With r2SCAN, we obtain for Ti3TaC4 (space group R-3m, #166) a modulus of rigidity of 212 GPa and a Young's modulus of 508 GPa. Calculations on Ba16CuV7F48 (space group P-1, #2) with r²SCAN+U (remark: the magnetic order is undecided) yield a magnetization M of 0.11 Bohr magnetons per atom. Calculations on LiZn4AuSi4F30 (space group P-1) with r2SCAN yield a mass density of 4.24 g/cm^3, an energy relative to competing phases of 13 meV per atom and a cohesive energy of 4.17 eV atom⁻¹. Calculations on LaAlSi2 (space group P-3m1, #164) with r2SCAN yield a mass density of 4.24 g/cm^3, an energy relative to competing phases of -5 meV per atom, a cohesive energy of 4.78 eV atom⁻¹ and a density of states at the Fermi level of 0.29 per eV per atom. With r2SCAN, we obtain for Er3Zn4Si4 (space group Immm, #71) a weighted surface energy of the Wulff shape of 1.18 J/m², a flatness of the equilibrium crystal shape of 1.07, an elongation of the equilibrium morphology of 1.01, a Wadell sphericity of the Wulff polyhedron of 0.93 and a formation energy of a 5 nm nanoparticle of -0.406 eV atom⁻¹. Calculations on TlPO4 (space group Pnma) with r²SCAN+rVV10 yield a mass density of 6.29 g/cm^3, an energy relative to competing phases of -28 meV per atom and a cohesive energy of 4.66 eV atom⁻¹. With HSE06, we obtain for MgCdPtO4 (space group P4122, #91) a calculated min. direct gap of 3.47 eV and a calculated E_gap with SO coupling of 3.35 eV. With r2SCAN, we obtain for Ta4Pt3Se6S8 (space group P-3) (remark: the magnetic order is undecided) a largest site-resolved magnetic moment of 0.28 Bohr magnetons, a magnetization of 0.06 T and an abs(P(E_F)) of 45 %. With r²SCAN+rVV10, we obtain for a (0001) slab of BiSbO3(SeO4) (space group P-3, #147) a depth of the valence band maximum below the vacuum level in semilocal DFT of 9.41 eV and an electron affinity (semilocal DFT) of 6.46 eV. With HSEsol, we obtain for Bi10Ge4O23 (space group P1, #1) a magnetization M of 0.00 Bohr magnetons per atom. With r2SCAN, we obtain for Cr3O5(110) surface (space group Cmcm, #63) a specific surface energy of 1.08 J/m². Calculations on SrLaZnNbO6(011) surface (space group P21, #4) with r2SCAN yield a specific surface energy of 1.13 J/m². Calculations on CuAlHf2N4 (space group P3m1, #156) with r2SCAN yield a magnetization M of 0.00 Bohr magnetons per atom. Calculations on MgIn2Se4 (space group I-4, #82) with HSE06 yield a calculated min. direct gap of 2.30 eV and a calculated E_gap with SO coupling of 2.17 eV. Calculations on Nb2Ge (space group I4/mcm, #140) with r2SCAN yield a modulus of rigidity of 94 GPa and a Young's modulus of 242 GPa. Calculations on Mg2SeS (space group P-6m2, #187) with HSE06 yield a calculated min. direct gap of 3.59 eV and a calculated E_gap with SO coupling of 3.31 eV. Calculations on Ca4PoSe3 (space group R-3m, #166) with r2SCAN yield a magnetization M of 0.00 Bohr magnetons per atom. With r2SCAN, we obtain for HfZr3Fe6Al2 (space group R3m) a modulus of rigidity of 83 GPa and a Young's modulus of 206 GPa. With r2SCAN, we obtain for CsTa13GaTe4 (space group Pmmm, #47) a volume per atom of 22.8 Å³ per atom. Calculations on Mg3Se2S (space group Cc, #9) with r²SCAN+rVV10 yield a modulus of rigidity of 18 GPa and a Young's modulus of 49 GPa. With r2SCAN, we obtain for Ni2ZnGe (space group Fm-3m) a formation energy of -0.21 eV atom⁻¹. With G0W0@r²SCAN (with r²SCAN's spin-orbit coupling added), we obtain for BaGa2Te4 (space group I422, #97) a calculated direct bandgap E_g,dir (G0W0 with SOC) of 1.89 eV and a calculated energy difference between the lowest direct and fundamental quasiparticle gaps (G₀W₀ including spin–orbit coupling) of 0.61 eV. Calculations on CsZnP (space group P-6m2, #187) with r2SCAN yield a magnetization M of 0.00 Bohr magnetons per atom. With r2SCAN, we obtain for Mn2(TeO3)3 (space group P212121, #19) a formation energy of -1.41 eV atom⁻¹. Calculations on Ta5Ni21Pt5Te10 (space group I4, #79) with r2SCAN yield an elongation of the equilibrium morphology of 1, a flatness of the equilibrium crystal shape of 8.55, a percentage area of the main crystallographic form in the equilibrium habit of 82 %, a weighted surface energy of the Wulff shape of 0.30 J/m² and a Wadell sphericity of the Wulff polyhedron of 0.48. With r2SCAN, we obtain for Sc2SiAs (space group I41/amd) a formation energy of -1.19 eV atom⁻¹. Calculations on BiCuO2 (space group C2/m) with r2SCAN yield a magnetization M of 0.00 Bohr magnetons per atom. Calculations on Li3GaN2 (space group Ia-3, #206) with r2SCAN yield a mass density of 3.59 g/cm^3, an energy relative to competing phases of -151 meV per atom and a cohesive energy of 3.51 eV atom⁻¹. In experiments on it, the density is 3.35 g/cm³ (cubic, experimental, not X-ray density). With a hybrid's calculation of manganese's light (HSE06 ΔSCF on r²SCAN+U's structure, scaled to measurement), we obtain for Ag2MgCdI6 (space group R3, #146) (ion: Mn2+) a Mn²⁺ photoluminescence (PL) energy of 1.86 eV. Calculations on RhIrPt (space group P-3m1, #164) with r2SCAN yield a formation energy of -0.02 eV atom⁻¹. Calculations on CdAl2SiP4 (space group Pc, #7) with r2SCAN yield a bulk elastic modulus of 86 GPa. With r²SCAN+rVV10, we obtain for Pb3Se2S (space group Pmmn, #59) a volume per atom of 28.0 Å³ per atom.